ordered Cs$_{0.5}$Li$_{0.5}$Br (P4/nmm, tetragonal) by HSE06 → volume 33.9 Å3/atom
MnSc2S4 (Fd-3m) by r2SCAN → largest atomic magnetic moment 4.22 Bohr magnetons, saturation magnetisation μ_0M_s 0.00 T, E(lowest non-FM order) − E(FM) -6 meV per magnetic atom [experiment: ordered moment 5.27 μB (cubic spinel, single crystal, for Mn, 1.38 K, single-crystal neutron diffraction refinement)]
Li$_{2}$Pt(OH)$_{6}$ (R-3, rhombohedral) by r2SCAN+rVV10 → D$_{calc}$ 4.61 g/cm³, signed distance to the hull of all other phases (positive above) 14 meV per atom, atomisation energy per atom 3.95 eV per atom
Mg$_{2}$VH$_{6}$ (P4$_{2}$/mnm, tetragonal) by r2SCAN → largest atomic magnetic moment 1.79 Bohr magnetons, saturation magnetisation μ_0M_s 0.00 T, E(lowest non-FM order) − E(FM) -12 meV per magnetic atom
Rh$_{4}$Pd$_{2}$Hg$_{7}$Pb$_{5}$ (Cm, monoclinic) by r2SCAN+rVV10 → bulk modulus 88 GPa
Sr$_{2}$BN$_{2}$H (R-3m, rhombohedral) by r2SCAN → net spin moment 0.00 μB/atom
CdS$_{2}$O$_{7}$ (C2/c, monoclinic) by HSE06 → computed E$_{g}$^dir 5.97 eV
SrO (R3m, rhombohedral) by r2SCAN → net spin moment 0.00 μB/atom
PCl$_{3}$ (Pnma, orthorhombic) by r2SCAN+D4 → volume 28.4 Å3/atom
ordered W$_{0.5}$Mo$_{0.5}$C (P-6m2, hexagonal) by r2SCAN → D$_{calc}$ 12.15 g/cm³, signed distance to the hull of all other phases (positive above) 2 meV per atom, atomisation energy per atom 7.37 eV per atom, electronic density of states at the Fermi level N(E$_{F}$) 0.17 per eV per atom
ordered MgSe$_{0.5}$S$_{0.5}$ (I-42d, tetragonal) by HSEsol → ΔH$_{f}$ -1.48 eV per atom
Li$_{4}$NCl (R-3m, rhombohedral) by r2SCAN → net spin moment 0.00 μB/atom
BaCuNpS3 (Cmcm) by r2SCAN → largest atomic magnetic moment 3.63 Bohr magnetons, saturation magnetisation μ_0M_s 0.32 T
2H-BaMnO3 (P63/mmc) by PBE+U → largest atomic magnetic moment 2.64 Bohr magnetons, saturation magnetisation μ_0M_s 0.00 T, E(lowest non-FM order) − E(FM) -73 meV per magnetic atom [experiment: ordered moment 1.31 μB (for Mn, 1.7 K, neutron powder diffraction)]
Ba$_{2}$MnO$_{3}$ (C2/c, monoclinic) by r2SCAN+U → volume 17.8 Å3/atom [experiment: Ba2MnO3 (Cc): volume 17.88 Å³/atom (diffraction)]
K$_{3}$ZnPH$_{2}$ (R3m, rhombohedral), start: HSE06 by derived from G₀W₀@HSE06 → band gap increase from HSE06 to G0W0 0.75 eV